According to rigid-ion Morse (force field), barium metatitanate (space group Amm2) ((001) biaxial strain, ε∥ = +3%, ε⊥ = 0) (remark: doubtful) has an energy relative to the unstrained cell of 26.36 meV/atom and a mean in-plane stress, positive in tension of 10.22 GPa. According to DFT (PBE), AgBiCuNi (space group F-43m) has a density of 10.51 g/cm³, a mean distance to the nearest neighbour of 2.825 Å, a lattice constant a of 6.523 Å and a mean distance from the Bi site to its 8 nearest neighbours of 2.825 Å. According to DFT-LDA, Ge2SSe (space group Amm2) (remark: doubtful: it includes the strain energy of another functional's geometry) has a formation energy of -0.2 eV/atom. According to DFT (PBE), Y3Co13Si2 (space group P6/mmm) has a lattice constant a of 5.029 Å and a lattice constant c of 11.31 Å. At the EAM (force field) level, AuCu3Mg2 (space group R-3m) (remark: doubtful: it relaxed to a cell whose proportions differ from the given one's by over 8%) shows a bulk modulus of 102 GPa. As measured, Nb2O5 (P2/m) has a band gap of 3.1 eV (monoclinic, powder, diffuse reflectance spectroscopy). At the DFT (PBEsol) level, Nb2O5 (space group P2/m) shows a computed band gap of 1.7 eV. According to PW91, ReSe4Ta (space group P-6m2) has a density of states within about 0.2 eV of the Fermi level of 0.761 states/eV per atom. At the r2SCAN meta-GGA level, FeCo3Ni8O16 (space group R3m) shows a largest spin moment on one atom of 3.900 μB. Experimentally, Si3N4 (P31c) has an optical gap of 5.6 eV (powder, diffuse reflectance edge). According to PBE0@PBE, α-trisilicon tetranitride has a computed smallest direct gap of 6.833 eV. According to DFT (PBE), GeSi5W3 (space group Imm2) (remark: doubtful) has a density of states within about 0.2 eV of the Fermi level of 0.111 states/eV per atom. According to DFT (PBE), F2LuSe2Y (space group R-3m) ((0001) plane strained biaxially by +0.8%) (remark: without LO-TO splitting) has a highest zone-center phonon frequency of 409 cm-1. At the DFT-LDA level, a two-dimensional (2D) nanosheet of cadmium dichloride shows an electron affinity of 4.3 eV. According to DFT (PBE), a two-dimensional (2D) nanosheet of MoReSe4 has a density of states within about 0.2 eV of the Fermi level of 0.477 states/eV per atom. According to vdW-DF-cx, Al3O6Y (space group C2/m) ((001) plane strained biaxially by -2.4%) has a computed smallest direct gap of 4.888 eV. As measured, AlTaO4 (C2/m) has a volume of 11.73 Å³/atom (diffraction). According to DFT (PBEsol), aluminum orthotantalate (space group Pnc2) has a volume of 10 Å³/atom. At the MACE-MPA-0 (machine-learned potential) level, LuMg2 (space group P6_3/mmc) shows a shear modulus (Hill average) of 11.93 GPa, a Young's modulus (Hill average) of 32.78 GPa, an elastic constant C11 of 61.15 GPa, an elastic constant C12 of 49.77 GPa, an elastic constant C13 of 27.67 GPa and an elastic constant C33 of 62.74 GPa.